Formula & Symmetry & System & Functional & Volume [Å³ per atom] & lab value \\
\hline
IrFeLaAsP & C222, orthorhombic & - & HSE06 & 17.5 & - \\
Ge3Si4C3 & Cm, monoclinic & - & PET-OMAD-S (machine-learned potential) & 14.2 & - \\
PdLuLiGe & F-43m, cubic & - & HSE06 & 16.6 & - \\
Ga2PAs & P3m1, trigonal & - & PBEsol & 21.3 & - \\
CuPt2Co3 & C2/m, monoclinic & (001) biaxial strain, ε = -1.5% & MACE-MPA-0 (machine-learned potential) & 12.8 & - \\
Y6AsP4Bi & C2/m & +0.8% uniaxial strain along [001] & r²SCAN & 24.7 & - \\
AlZnMg2 & P4mm, tetragonal & - & PET-OMat-S (machine-learned potential) & 19.1 & - \\
Mo6NbTaTi & P312, trigonal & (0001) biaxial strain, ε = -1.5% & PBEsol & 15.6 & - \\
NiAs-type beryllium telluride & - & - & HSE03 & 19.0 & - \\
VZrBaSrO6 & F-43m, cubic & - & r²SCAN & 13.1 & - \\
TlY3 & Pm-3m, cubic & (111) biaxial strain, ε = +1.5% & SevenNet-0 (machine-learned potential) & 29.5 & - \\
Nb3B4 & Immm, orthorhombic & +3.6% uniaxial strain parallel to [100] & PBEsol & 10.5 & unstrained Nb3B4 (Immm): volume 10.97 Å³/atom (diffraction) \\
YAgTeSe & P2/m & - & PBEsol & 25.4 & - \\
Ga3AgIr4 & P4/mmm, tetragonal & - & LDA & 13.9 & - \\
Sr3BaO4 & Pm-3m, cubic & - & MACE-MPA-0 (machine-learned potential) & 18.7 & - \\
zinc(II) selenide & P42/mnm, tetragonal & (100) biaxial strain, ε = -0.75% & r²SCAN & 23.8 & unstrained ZnSe (F-43m): volume 22.55 Å³/atom (diffraction) \\
TiCo & Pm-3m & +1% biaxial strain in the (110) plane & BEEF-vdW & 13.5 & - \\
RuO2 & P42/mnm & -2% biaxial strain in the (001) plane & MACE-MPA-0 (machine-learned potential) & 10.7 & unstrained RuO2 (P42/mnm): volume 10.45 Å³/atom (diffraction) \\
MoTi2HfC2N2 & P1, triclinic & - & r²SCAN & 10.5 & - \\
BiNbTaO7F & Amm2, orthorhombic & - & SevenNet-l3i5 (machine-learned potential) & 13.2 & - \\
SnMgSSe & P2/m, monoclinic & P = 9 GPa & PBEsol & 19.9 & - \\
carbon dioxide & Pbcn, orthorhombic & - & LDA & 12.3 & CO2 (Pa-3): volume 14.82 Å³/atom (150 K, diffraction) \\
CCl3F3Sn & C2/m & - & PET-MAD-S 1.6+D3(BJ) (machine-learned potential) & 23.2 & - \\
FeN3O3Br & P63mc, hexagonal & P = 2 GPa & r2SCAN+rVV10 & 15.3 & - \\
CrRbSe2 & R-3m, rhombohedral & - & WC & 23.9 & - \\
copper zinc tin sulfide & Ama2, orthorhombic & +2.4% uniaxial strain parallel to [100] & PBEsol+D3(BJ) & 19.1 & unstrained Cu2ZnSnS4 (I-4): volume 20.02 Å³/atom (293 K, diffraction) \\
GaB4As3PSb & P1, triclinic & P = 3 GPa & r²SCAN & 15.3 & - \\
Pt2AgNiSi4 & Pm & - & MACE-MPA-0 (machine-learned potential) & 14.8 & - \\
Ag2CuAu9 & C2/m & - & PET-OMat-S (machine-learned potential) & 17.4 & - \\
Zn2Pb4S3Se3 & C2/m, monoclinic & - & r²SCAN & 24.9 & - \\
AlNb2TiC2 & P63/mmc, hexagonal & - & PET-OMAD-S (machine-learned potential) & 12.9 & - \\
TaNbVWTe8 & Cm & +4.5% biaxial strain in the (100) plane & rVV10 & 28.7 & - \\